crystal  space group  case  method  calculated band gap [eV]  expt.
AgBiNH  R3m  -  DFT-LDA  0.4  -
orthorhombic Ag5Cl2PS4  Amm2, orthorhombic  [001]–[100] shear strain: +2.25%  PBE0@PBE  3.3  unstrained Ag5Cl2PS4 (Amm2): band gap = 2.71 eV (powder, UV-vis-NIR diffuse reflectance)
orthorhombic ordered Si0.5Ge0.5  Imm2, orthorhombic  -  PW91  0.5  Si0.5Ge0.5 (alloy, amorphous): optical gap = 1.45 eV (film, hydrogenated a-Si,Ge:H, about 50 at.% Ge, glow discharge, Tauc plot)
cubic perovskite Cl3CsGe  -  -  HSE06@PBE  1.4  -
monoclinic Co2PdPt  C2/m, monoclinic  -  WC  0.0  -
tetragonal Al2HfO6Sr  P4/mmm, tetragonal  -  GW (G0W0@PBE)  3.6  -
rhombohedral Bi2GeSe2Te2  R3m, rhombohedral  -  rVV10  0.2  -
LiCaAlF6  P-31c  +2% biaxial strain in the (0001) plane, other dimensions held  DFT (PBE)  7.4  unstrained LiCaAlF6 (P-31c): optical gap = 10.7 eV (optical absorption edge)